DFT results

## InCrO2 (R-3m), +1% biaxial strain in the (11-20) plane
HSE06 hybrid DFT results
maximum spin magnetic moment on a single atom: 2.642 μB
E_strain: 2.996 meV per atom
mean biaxial stress (tension positive): 3.715 GPa

## rutile VO2 (P42/mnm)
HSEsol results
remark: doubtful: the run may have ended in a false, metastable or unconverged electronic or spin state
maximum spin magnetic moment on a single atom: 0.884 μB

## orthorhombic Ag2FeSnS4 (Fmm2)
DFT (PBEsol) results
maximum spin magnetic moment on a single atom: 2.996 μB

## orthorhombic FrMnBr2Cl (Cmcm)
optB86b-vdW+U results
remark: not the ground state
maximum spin magnetic moment on a single atom: 4.585 μB

## rhombohedral InFeB2O6 (R-3), uniaxial strain ε = -1% along [11-20]
DFT (PBEsol) results
remark: not the ground state
maximum spin magnetic moment on a single atom: 3.969 μB
E_strain: 0.758 meV per atom
uniaxial normal stress (compression negative): -2.495 GPa

## hexagonal MoVTe4 (P-6m2), uniaxial strain ε = -3% along [1-100]
optB88-vdW results
maximum spin magnetic moment on a single atom: 0.935 μB

## wolframite nickel(II) tungstate, +3% equibiaxial strain in (100)
r2SCAN meta-GGA results
remark: not the ground state
maximum spin magnetic moment on a single atom: 1.688 μB
E_strain: 17.08 meV per atom
mean biaxial stress (tension positive): 8.504 GPa
experimental value: NiWO4 (P2/c): ordered moment 2.25 μB (for Ni, by neutron diffraction, on a single crystal)

## trigonal SrFe2O6 (P-31m)
r2SCAN meta-GGA results
remark: not the ground state
maximum spin magnetic moment on a single atom: 2.384 μB
harmonic mean of the directional hole effective masses: 2.410 m_e

## monoclinic Tl4IrO4 (C2/m)
TASK results
maximum spin magnetic moment on a single atom: 1.783 μB

## CaZnVO4 (Imma)
HSE06 hybrid DFT results
maximum spin magnetic moment on a single atom: 0.791 μB

## ZrVI6 (P-31m), at 8 GPa
rVV10 results
remark: not the ground state
maximum spin magnetic moment on a single atom: 2.160 μB

## TiVSn2O8 (Immm)
AM05 results
maximum spin magnetic moment on a single atom: 0.935 μB

## hexagonal gadolinium(III) oxide (P-3m1), biaxially strained by -3.6% in the (10-10) plane, cell otherwise fixed
r2SCAN meta-GGA results
maximum spin magnetic moment on a single atom: 6.888 μB
E_strain: 38.62 meV per atom
mean biaxial stress (tension positive): -13.13 GPa

## tetragonal Cs2MoOBr5 (I4mm), +3% equibiaxial strain in (001)
mTASK results
maximum spin magnetic moment on a single atom: 1.052 μB

## tetragonal Rb2MnCl4Br2 (I4/mmm), fixed K2MnCl4Br2 cell
DFT (PBEsol) results
maximum spin magnetic moment on a single atom: 2.812 μB

## YMoO3 (Pnma), -1.2% uniaxial strain along [001]
r2SCAN meta-GGA results
remark: not the ground state
maximum spin magnetic moment on a single atom: 1.904 μB
E_strain: 0.853 meV per atom
uniaxial normal stress (compression negative): -1.841 GPa

## CuF3 (C2/m), -2.4% biaxial strain in the (001) plane, other dimensions held
revM06 results
maximum spin magnetic moment on a single atom: 1.254 μB

## hexagonal TiWS2Te2 (P-6m2)
DFT (PBEsol) results
maximum spin magnetic moment on a single atom: 0.214 μB

## RbCrSe2 (R3m)
HSE12s results
maximum spin magnetic moment on a single atom: 3.280 μB

## rhombohedral NaRuF6 (R-3), +1% equibiaxial strain in (0001)
DFT-LDA results
maximum spin magnetic moment on a single atom: 2.030 μB

## rhombohedral Na2NiO2 (R-3m)
HSE06 hybrid DFT results
remark: doubtful: it relaxed to a cell whose proportions differ from the given one's by over 8%
maximum spin magnetic moment on a single atom: 1.730 μB

## Lu3MoO6 (R-3), on the lattice of Y3MoO6
HSE06 hybrid DFT results
maximum spin magnetic moment on a single atom: 2.530 μB

## rhombohedral CaMnF6 (R-3m), fixed SrMnF6 cell
r2SCAN meta-GGA results
maximum spin magnetic moment on a single atom: 2.581 μB

## rhombohedral Na2MoBr6 (R-3), uniaxial strain ε = -3% along [11-20]
HSE06 hybrid DFT results
maximum spin magnetic moment on a single atom: 1.658 μB